First-principles data

| Formula | Space group | Case | Method | Remark | Result | observed |
|---|---|---|---|---|---|---|
| γ-Ge3N4 | Fd-3m | - | WC | doubtful: it includes the strain energy of another functional's geometry | ΔE relative to P31c -29.20 meV atom⁻¹ | - |
| lithium tellurite (Li2TeO3) | #9 | +1% equibiaxial strain in (100), other strain components zero | PBE0@PBE | - | computed minimum vertical band gap 4.953 eV | - |
| Pb7S4Se3 | #160 | - | PET-OMat-S (machine-learned potential) | - | bulk elastic modulus 47 GPa | - |
| Mg2ZnO3 | C2/m | -3% biaxial strain in the (001) plane | DFT (PBEsol) | - | average electron effective mass 0.31 m_e | - |
| ordered Mg0.25Zn0.75O | #8 | -3% biaxial strain parallel to (100) | DFT (PBE) | - | average electron effective mass 0.21 m_e | - |
| Nb2TaRe | #10 | - | DFT (PBEsol) | - | softest optical mode frequency at q = 0 (negative if unstable) 136.4 cm-1 | - |
| ScPb2TaS6 | #225 | - | DFT-LDA | doubtful: it includes the strain energy of another functional's geometry | ΔE_f -0.97 eV/atom | - |
| tantalum tetratelluride (TaTe4) | #124 | - | MACE-MPA-0 (machine-learned potential) | - | volume 29.8 A^3/atom | TaTe4 (P4cc): volume 28.89 Å³/atom (diffraction) |
| HgMgS2 | P3m1 | - | PET-OMat-S (machine-learned potential) | - | elastic constant C44 16.64 GPa | - |
| Cd2Sn4S3Se3 | P2/m | +1% biaxial strain in the (100) plane | PET-OMAD-S (machine-learned potential) | - | volume 23.9 A^3/atom | - |
| Re4S5SeTe2 | P3m1 | at 2 GPa | r2SCAN+D3(BJ) | doubtful | lattice parameter c 25.01 Å | - |
| TeMoO6 | #99 | - | DFT (PBEsol) | - | isotropic shear modulus μ (Hill approximation) 109.8 GPa; VRH Young's modulus 273.9 GPa; elastic constant C11 347.2 GPa; elastic constant C12 203.2 GPa; elastic constant C13 42.87 GPa | - |
| ZrSiN2 | #123 | - | DFT (PBEsol) | - | DOS within ~0.2 eV of E_F 0.417 states/eV per atom; mean Fermi speed 7.389 10⁵ m/s | - |
| MgCdZnS3 | P3m1 | - | DFT (PBE) | - | directional harmonic mean hole mass ⟨1/m_h*⟩⁻¹ 0.465 m_e; isotropic shear modulus μ (Hill approximation) 21.26 GPa; VRH Young's modulus 56.87 GPa; elastic constant C11 90.89 GPa; elastic constant C12 42.02 GPa | - |
| Ba2TiSnO6 | #123 | +2.4% uniaxial deformation along [001] | DFT (PBE) | - | average electron effective mass 0.29 m_e | - |
| TaRuN2 | P-6m2 | - | DFT (PBEsol) | - | DOS within ~0.2 eV of E_F 0.921 states/eV per atom; mean Fermi speed 2.559 10⁵ m/s | - |